DFT results

According to DFT-r2SCAN, NbO (space group Pm3̄m, cubic) has a phonon-limited resistivity at 300 K along the best direction in r2SCAN of 18.54 μΩ cm, a ratio of the highest to the lowest resistivity by direction in r2SCAN of 1, a phonon-limited resistivity at 77 K by Ziman's formula of 2.06 μΩ cm, a rise of the phonon-limited resistivity with temperature at 300 K in r2SCAN of 0.39 % per K, a Drude lifetime of the electrons at 300 K in r2SCAN of 9.1 fs and a plasma energy in r2SCAN of 5.38 eV. Experiment gives TaO(PO4) (P21/c) a volume of 14.08 Å³/atom (diffraction). According to DFT-r2SCAN, tetragonal TaO(PO₄) has a volume of 11.9 Å³/atom. At the r²SCAN+rVV10 level, K2PtTe2 (space group Immm) shows a net magnetic moment of 0.00 μB/atom. According to DFT-r2SCAN, Zr₂Sb (space group I4/mmm, tetragonal) has a share of sunlight that a flat surface absorbs of 45 %, a plasmonic quality −ε1/ε2 at 532 nm of 0.00, a reflectance at 532 nm of 46 % and a transmittance of daylight through a film 10 nm thick of 33 %. According to r²SCAN+rVV10, CrP₂H (space group R3̄m, rhombohedral) has a static dielectric constant of 22.6. According to r²SCAN+rVV10, CsAgZrSe3 (space group Cmcm) has a volume of 27.7 Å³/atom. At the DFT-r2SCAN level, ReIrAs₄ (space group P2₁2₁2, orthorhombic) shows a density of 10.82 g/cm³, an energy above competing phases of 53 meV/atom, a cohesive energy of 4.66 eV/atom and a states at Fermi level of 0.13 per eV per atom. At the DFT-PBEsol level, Ta2WRu (space group Fm-3m) shows a phonon-limited resistivity at 300 K along the best direction, with spin-orbit coupling of 10.66 μΩ cm, a ratio of the highest to the lowest resistivity by direction, with spin-orbit coupling of 1, a phonon-limited resistivity at 77 K by Ziman's formula, with spin-orbit coupling of 1.46 μΩ cm, a rise of the phonon-limited resistivity with temperature at 300 K, with spin-orbit coupling of 0.37 % per K, a Drude lifetime of the electrons at 300 K, with spin-orbit coupling of 37.0 fs and a plasma energy in PBEsol, with spin-orbit coupling of 3.52 eV. According to DFT-r2SCAN, Y₂Mo₃Pb₄ (space group Immm, orthorhombic) has a formation energy of -0.12 eV/atom. According to DFT-r2SCAN, ZrPoO₄ (space group C2/c, monoclinic) has a calculated least direct gap of 3.47 eV. According to r²SCAN+rVV10, LaGaN2 (space group I-42d) has a static dielectric constant of 27.4. According to DFT-r2SCAN, CaCu4Be (space group P-6m2) has a spin polarisation of the current, negative for the minority spin of 0.0 %, a lowest plasma frequency of any direction of 4.78 eV, a highest plasma frequency of any direction of 7.96 eV, a resistivity times mean free path of 11.5 10⁻¹⁶ Ω m², a resistivity times mean free path, along the best axis of 6.9 10⁻¹⁶ Ω m² and a resistivity times mean free path, along the worst axis of 17.4 10⁻¹⁶ Ω m². At the r²SCAN+rVV10 level, Ra₂SbI (space group R3̄m, rhombohedral) shows a calculated least direct gap of 1.31 eV. According to linear response in PBEsol, Ba₂CaSi (space group P4/nmm, tetragonal) has an electron-phonon coupling λ of 0.20. According to DFT-PBEsol, Li₇PbSi₂ (space group Cmmm, orthorhombic) has a net magnetic moment of 0.00 μB/atom. According to DFT-r2SCAN, Na₂BaOsH₆ (space group F4̄3m, cubic) has a volume of 12.2 Å³/atom.